Calculated properties

Q: What does DFT-HSE06 give for Cu2MnSiS3Se [Cm] (at 5 GPa)?
A: The V/N is 18 Å³ per atom.

Task: estimate the vdW-DF2 result for La₄Au₃Zn [Pmm2, no. 25].
Answer: V/N 31 Å³ per atom

Experimentally, Zr2Si (I4/mcm) has a volume of 19.39 Å³/atom (diffraction).
Q: What does DFT-PBEsol give for Zr2Si [Pnma]?
A: The V/N is 19 Å³ per atom.

Task: estimate the PET-MAD-S 1.6 (machine-learned potential) result for Li4SiGeS6 [Cm].
Answer: V/N 20 Å³ per atom

Task: estimate the DFT (LDA) result for Sr₂ScTaO₆ [P4/mmm, no. 123].
Answer: V/N 13 Å³ per atom

Task: estimate the DFT-r2SCAN result for MnInF₆ [R3̄m, no. 166].
Answer: V/N 12 Å³ per atom

Q: What does DFT-PBEsol give for BaGe3Te4 [Pm]?
A: The V/N is 30 Å³ per atom.

Task: estimate the DFT-r2SCAN result for NaAg₂AlF₆ [Fm3̄m, no. 225].
Answer: V/N 12 Å³ per atom

Task: estimate the rev-vdW-DF2 result for α-CO [P213].
Answer: V/N 21 Å³ per atom

Q: What does DFT (LDA) give for Cr₂NbTe₆ [P3̄1m, no. 162] (remark: not the ground state)?
A: The V/N is 24 Å³ per atom.

Task: estimate the DFT-r2SCAN result for Mn₁₂Si₅ [R32, no. 155].
Answer: V/N 13 Å³ per atom

Measurements on unstrained Ca3SiO (Pnma) find a volume of 20.98 Å³/atom (diffraction).
Q: What does DFT-PBEsol give for Ca₃SiO [Imma, no. 74] (-3% biaxial strain parallel to (010))?
A: The V/N is 19 Å³ per atom.